DFT results

DFT (PBEsol) predicts that GeSiO4 [P-3m1] (remark: doubtful: it includes the strain energy of another functional's geometry) has a formation energy of -2.07 eV atom⁻¹.
PBE+D3(BJ) predicts that monoclinic As2Br2ScV [Pm, monoclinic] (uniaxial strain ∥ [010]: +1.5%, transverse dimensions constant) (remark: doubtful) has a hole effective mass (harmonic mean over directions) of 1.963 m_0.
DFT (PBE) gives hexagonal Co3Mn [P-6m2, hexagonal] a net magnetization of 0.92 μB/atom. As measured, Co0.75Mn0.25 (alloy, Fm-3m) has a saturation moment per atom of 0.5 μB (magnetisation).
DFT (PBE) gives tetragonal NbO6RuSr2 [I4/m, tetragonal] a largest single-site spin moment (m_max) of 0.652 Bohr magnetons.
WC gives TiHfCN [P4/mmm] (+2.25% biaxial strain in the (001) plane, other dimensions held) a near-Fermi-level density of states (DOS, window half-width ≈ 0.2 eV) of 0.299 states/eV per atom, a mean magnitude of the group velocity on the Fermi surface of 6.615 10⁵ m/s, a strain energy Es of 22.58 meV/atom and a mean in-plane stress (negative in compression) of 14.38 GPa.
DFT (PBEsol) predicts that rhombohedral Ag2AlCu2 [R3m, rhombohedral] (uniaxial strain ε = +2.4% along [0001]) (remark: doubtful) has an average transverse strain of -0.679 %.
HSE06@PBE predicts that orthorhombic HfO8Zr3 [Pmm2, orthorhombic] (biaxially strained by +1.6% in the (100) plane) has a theoretical Eg^dir of 6.193 eV.
HSE06@PBE predicts that trigonal Mo4S5Se3 [P3m1, trigonal] has a theoretical band gap Eg of 1.09 eV.
DFT (PBEsol) predicts that cubic Ba2O6OsPb [Fm-3m, cubic] (P = 3 GPa) has an a-axis length of 8.522 angstrom, a density of 8.245 g/cm^3, a mean nearest-neighbour distance of 2.173 angstrom and an average distance from the Pb site to its 6 nearest neighbors of 2.356 angstrom.
DFT (PBE) gives HfMoO5 [Pmn21] (+2.4% uniaxial strain along [010]) a first-shell Mo bond distance (max.) of 1.776 angstrom and an average transverse strain of -0.385 %.
optB88-vdW gives rocksalt NZr [Fm-3m, cubic] (remark: without LO-TO splitting) a highest-frequency Γ mode without LO–TO splitting of 483 1/cm.
DFT (PBE) predicts that orthorhombic CoCuSi2 [Pmn21, orthorhombic] (biaxially strained by -1.5% in the (100) plane) (remark: doubtful) has an out-of-plane strain normal to (100) of 1.880 %.